Simulation summary

Experimentally, GeBr2 (P21/c) has a volume of 30.49 Å³/atom (diffraction).
Q: What does DFT-HSE06 give for GeBr₂ (No. 136)?
A: The cell volume per atom is 30.8 Å³/atom.

Q: What does DFT-PBEsol give for La₂Si₂ON₄ (No. 4)?
A: The modulus of elasticity in shear is 69 GPa and the Young's modulus E is 179 GPa.

Q: What does DFT-r2SCAN give for ordered Mg₀.₂₅Hg₀.₂₅Zn₀.₅S (No. 121)?
A: The formation energy is -0.94 eV/atom.

Q: What does DFT (LDA) give for AgRh2Ir3Sb4Te2Se6 (P-3)?
A: The modulus of elasticity in shear is 66 GPa and the Young's modulus E is 171 GPa.

Q: What does DFT-r2SCAN give for Ca₃Mn₂P₄ (No. 12)?
A: The volumetric mass density is 3.17 g/cm3, the decomposition energy ΔEd (compound minus competing phases) is 27 meV per atom and the E_coh per atom is 4.01 eV/atom.

Q: What does DFT-HSE06 give for HgCd₃As₂I₃ (No. 205)?
A: The calculated Eg is 1.91 eV.

Measurements on CaCu3Ti4O12 (Im-3) find an ordered moment of 0.796 μB (for Cu, at 2 K, by neutron diffraction, on a single crystal).
Q: What does r2SCAN+U give for CaCu3Ti4O12 (Im-3)?
A: The maximum atomic magnetic moment μ_max is 0.69 μB, the μ0M is 0.00 T and the lowest energy among non-FM spin configurations, referenced to FM is -3 meV per magnetic atom.

Q: What does r2SCAN+U give for LiCo₄GaO₈ (No. 198)?
A: The formation energy is -1.50 eV/atom.

Task: estimate the a learned potential, quasi-harmonic to first order, on a structure that the potential relaxed and DFT didn't result for ZrReCo (No. 74).
Answer: thermal expansion coefficient along the c axis at room temperature from a machine-learned potential 3.0 ppm/K

Q: What does HSE06 with spin-orbit coupling where it matters, averaged at 300 K give for KAu (Fm-3m)?
A: The ⟨mh*⟩ (HSE06) is 2.01 m_0.

Task: estimate the DFT-PBEsol result for ordered LiZnIn₀.₅Ga₂.₅As₄ (No. 25).
Answer: volumetric mass density 5.22 g/cm3 and decomposition energy ΔEd (compound minus competing phases) 21 meV per atom

Q: What does DFT-HSE06 give for LiTiPtGa (No. 216)?
A: The calculated Eg is 1.78 eV.